Simulation summary

[HSE06, with r2SCAN's spin-orbit correction] monoclinic Na3AcBi2Se6 (C2/m, No. 12), light: 520, lifetime: 1, gap: HSE06, bands: semilocal: calculated band gap in the cell = 1.95 eV
[r2SCAN] AlV3S6 (P-1): volume = 17.7 Å³/atom
[r2SCAN] monoclinic Ir4B (Pm, No. 6): density = 19.67 g/cm³, energy above competing phases = 213 meV/atom, cohesive energy = 6.85 eV/atom, states at Fermi level = 1.01 per eV per atom
[r2SCAN] orthorhombic Mn2Fe3NiB3 (Fmmm, No. 69): shear modulus = 139 GPa, Young's modulus = 338 GPa
[r2SCAN] hexagonal CaTe (P6_3/mmc, No. 194): calculated band gap = 2.07 eV; vs observed: CaTe (Fm-3m): optical gap = 4.1 eV
[r2SCAN+rVV10] CsTl2Fe3O6 (P321): volume = 16.5 Å³/atom
[r2SCAN] rhombohedral Sc8CrCo15 (R-3m, No. 166), non-spin-polarized: formation energy = -0.10 eV/atom
[r2SCAN] rhombohedral HfZr2C (R-3m, No. 166): formation energy = -0.54 eV/atom
[r2SCAN+U] LaMnRhO4 (P4/nmm): density = 6.72 g/cm³, energy above competing phases = 228 meV/atom, states at Fermi level = 0.24 per eV per atom
[r2SCAN+rVV10] orthorhombic ScNiAg3Bi3 (Amm2, No. 38): volume = 22.4 Å³/atom
[r2SCAN+rVV10] monoclinic CrZn3P4 (P2_1/c, No. 14): formation energy = -0.28 eV/atom
[r2SCAN+U] Cr4NbW2O14 (P42nm): formation energy = -2.42 eV/atom
[r2SCAN] cubic YMnAl4 (F-43m, No. 216): volume = 18.4 Å³/atom
[DFT (HSE06)] monoclinic NiN2O2F4 (C2/m, No. 12), start: HSE06: band gap of the HSE06 run from which G0W0 starts = 2.48 eV
[HSE06] monoclinic CrVBO5 (C2/c, No. 15): calculated band gap = 2.52 eV
[derived from diffusion Monte Carlo on cohesion (with LDA's fixed nodes) and from the RPA on formation and cohesion (on r2SCAN's orbitals)] Al2SiO5 (Pnnm): shortfall of the RPA's cohesive energy = 0.29 eV per atom